Computed values

Compound & Space group & Case & Theory & Remark & Result & experiment \\
\hline
Sc$_{8}$Si$_{5}$C & I$\bar{4}$ & - & PET-OMat-S (machine-learned potential) & - & Debye temperature from elastic wave velocities 422.4 K & - \\
beta-MgCl2 & P-3m1 & - & r²SCAN+D3(BJ) & - & softest optical mode frequency at q = 0 (negative if unstable) 164.6 cm-1; isotropic average of the lattice thermal conductivity tensor at room temperature 7.809 W/(m K); in-plane (⊥ c) lattice thermal conductivity at room temperature 10.88 W/(m K); orientation-averaged phonon thermal conductivity at room temperature for isotopically pure material 8.003 W/(m K) & - \\
Cs$_{5}$AuS$_{2}$Se & P4/mmm & - & DFT-LDA & - & formation enthalpy -1.01 eV/atom & - \\
Ti4C2GeZn & P-6m2 & on the lattice of Ti4C2GeSn & DFT (PBEsol) & - & ρ(300 K) 26.0 μΩ·cm & - \\
Ag5Al & P4/mmm & at 1.5 GPa & HSE06 hybrid DFT & - & volume 17.0 A^3/atom & - \\
Mg$_{4}$TaNbN$_{6}$ & Cm & - & SevenNet-l3i5 (machine-learned potential) & - & volume 13.5 A^3/atom & - \\
ZrSe2 & R-3m & - & rVV10 & - & volume 26.8 A^3/atom & - \\
LiSr$_{2}$NTe & P4/mmm & - & PET-OMAD-S (machine-learned potential) & without LO-TO splitting & highest-frequency Γ mode without LO–TO splitting 365 cm-1 & - \\
SrCuF$_{4}$ & I4/mcm & - & DFT (PBEsol) & - & softest optical mode frequency at q = 0 (negative if unstable) 79.05 cm-1 & - \\
Mg2LuNbO6 & R3 & - & SevenNet-0 (machine-learned potential) & - & softest optical mode frequency at q = 0 (negative if unstable) 143.6 cm-1 & - \\
Ca$_{2}$MgN$_{2}$ & Cc & - & r2SCAN meta-GGA & - & mean interatomic distance between calcium and its 4 nearest neighbouring atoms 2.418 Å; mean interatomic distance between magnesium and its 4 nearest neighbouring atoms 2.343 Å & - \\
Zr$_{2}$Te$_{3}$SeCl$_{4}$ & Cm & - & r²SCAN+D3(BJ) & - & crystallographic density D$_{x}$ 4.659 g/cm3; nearest-neighbor distance averaged over all atoms 2.573 Å; a 6.611 Å; lattice parameter b 12.61 Å; c-axis lattice parameter 7.316 Å; conventional unit cell angle β 113.3 ° & - \\
rock-salt BaTe & Fm-3m & - & CAM-B3LYP & - & calculated band gap 5.06 eV & - \\
K2Tl3InCl6 & C2 & - & r²SCAN+SOC & - & calculated band gap 2.81 eV & - \\
TiNi$_{2}$Si$_{2}$ & I4/mmm & at 10 GPa & DFT (PBEsol) & - & calculated band gap 0.00 eV & - \\
TiNiP & P63/mmc & - & HSE06 hybrid DFT & without LO-TO splitting & highest-frequency Γ mode without LO–TO splitting 476 cm-1 & - \\
Cu$_{7}$Ag & Fm$\bar{3}$m & - & GFN1-xTB (tight binding) & - & volume 14.6 A^3/atom & - \\
Ba$_{2}$CuSeO$_{6}$ & Fm$\bar{3}$m & - & GAM & - & D(E) averaged from about 0.2 eV below to about 0.2 eV above E$_{F}$ 0.907 states/eV per atom; spin polarization P close to the Fermi level -82.56 %; highest spin moment of any atom 0.354 μ_B & - \\
In$_{3}$AlAs$_{2}$Sb$_{2}$ & P3m1 & uniaxially strained by -2% along [0001] & r2SCAN meta-GGA & without LO-TO splitting & highest-frequency Γ mode without LO–TO splitting 345 cm-1 & - \\
In3AlO6 & P-6m2 & -0.8% uniaxial strain along [11-20] & HSE06 hybrid DFT & - & a 3.416 Å; c-axis lattice parameter 12.11 Å; crystallographic density D$_{x}$ 6.381 g/cm3; nearest-neighbor distance averaged over all atoms 2.018 Å; minimum distance from Al to its nearest neighbors 1.836 Å; distance from aluminum to the furthest atom in its first coordination sphere 1.978 Å & - \\
GaAlSe$_{2}$ & P$\bar{6}$m2 & in the unit cell of GaAlTe$_{2}$ & vdW-DF2 & - & softest optical mode frequency at q = 0 (negative if unstable) 11.15 cm-1 & - \\
Ca$_{2}$Au$_{2}$PAs & P3m1 & at 4 GPa & DFT (PBEsol) & without LO-TO splitting & highest-frequency Γ mode without LO–TO splitting 250 cm-1 & - \\
InAl$_{3}$P$_{2}$Sb$_{2}$ & Cm & biaxial ε$_{∥}$ = -1%, (001) plane & SevenNet-0 (machine-learned potential) & - & volume 26.1 A^3/atom & - \\
K2NiF4-type Ca$_{2}$SiO$_{4}$ & - & +1.5% [001]/[100] shear strain & r2SCAN meta-GGA & - & softest optical mode frequency at q = 0 (negative if unstable) 201.9 cm-1 & - \\
Mg$_{2}$Sc$_{2}$Cu$_{3}$Zn & P$\bar{4}$m2 & - & DFT (PBEsol) & - & D(E) averaged from about 0.2 eV below to about 0.2 eV above E$_{F}$ 0.631 states/eV per atom; Voigt–Reuss–Hill shear modulus 42.64 GPa; E$_{Hill}$ 109.6 GPa; C$_{11}$ 156.2 GPa; C$_{12}$ 30.41 GPa; C$_{13}$ 68.93 GPa & - \\
InB$_{3}$P$_{3}$Sb & R3m & - & r2SCAN meta-GGA & without LO-TO splitting & highest-frequency Γ mode without LO–TO splitting 750 cm-1 & - \\
RbSbTe$_{2}$ & R3m & - & r2SCAN meta-GGA & - & electron effective mass m* 0.16 m0 & - \\
NaCuC$_{2}$ & P4/mmm & - & r2SCAN meta-GGA & - & formation enthalpy 0.22 eV/atom & - \\
β-GaSe & P63/mmc & +1.5% uniaxial strain along [1-100], other dimensions held & r²SCAN+D3(BJ) & - & calculated band gap 1.33 eV & unstrained GaSe (P63/mmc): band gap 2.0 eV \\
SnGeSi$_{4}$ & I$\bar{4}$m2 & - & GFN1-xTB (tight binding) & - & Voigt–Reuss–Hill shear modulus 32.62 GPa; E$_{Hill}$ 85.98 GPa; C$_{11}$ 129.8 GPa; C$_{12}$ 43.84 GPa; C$_{13}$ 63.13 GPa; C$_{33}$ 108.0 GPa & - \\
Hf$_{2}$In$_{2}$N & R$\bar{3}$m & at 4 GPa & r²SCAN+SOC & - & calculated band gap 0.00 eV & - \\
FeCd$_{2}$ & Cmcm & - & PBEsol+SOC & - & D(E) averaged from about 0.2 eV below to about 0.2 eV above E$_{F}$ 0.538 states/eV per atom; highest spin moment of any atom 2.627 μ_B; largest single-atom μ$_{orb}$ (magnitude) 0.078 μ_B & - \\